Simulation summary

## K$_2$NaGaAs$_2$ (Ibam), under biaxial strain of -3% in the (001) plane
WC results
electron effective mass m*: 0.13 m₀

## Sc$_3$Al$_2$GaN$_6$ (C2/m)
GGA-PBEsol results
remark: doubtful
average high-frequency dielectric constant: 9.686

## CuAu-ordered InGaP$_2$
GGA-PBE results
calculated band gap E$_g$: 0.75 eV
experimental value: Ga0.5In0.5P (alloy, F-43m): band gap 1.9 eV (298 K, direct, disordered, lattice-matched to GaAs, spectroscopic ellipsometry)

## Al$_3$SbAs$_2$ (P3m1)
GGA-PBEsol results
C$_{13}$: 34.50 GPa
C$_{33}$: 126.9 GPa
C$_{44}$: 30.40 GPa

## CdZnSe$_2$ (R3m), +2% (0001) biaxial strain, out-of-plane dimension fixed
vdW-DF-cx results
remark: without LO-TO splitting
highest Γ-point phonon frequency: 208 cm⁻¹

## In$_5$Ga$_3$Te$_8$ (P3m1)
HSE06@PBE results
calculated direct gap E$_g$,dir: 0.719 eV

## Ga$_2$AlAs$_3$ (P6$_3$mc)
GGA-PBEsol results
ρ: 4.763 g cm⁻³
average nearest-neighbor distance ⟨d$_{NN}$⟩: 2.450 Å
unit-cell parameter a: 3.995 Å
c: 19.74 Å
mean distance between the arsenic site and the 4 closest atoms: 2.453 Å

## vacancy-ordered double perovskite Cs2SnCl6 (Fm-3m), +1.5% biaxial strain in the (001) plane
r²SCAN results
V/N: 32.3 Å^3/atom
experimental value: unstrained Cs2SnCl6 (Fm-3m): volume 30.77 Å³/atom (diffraction)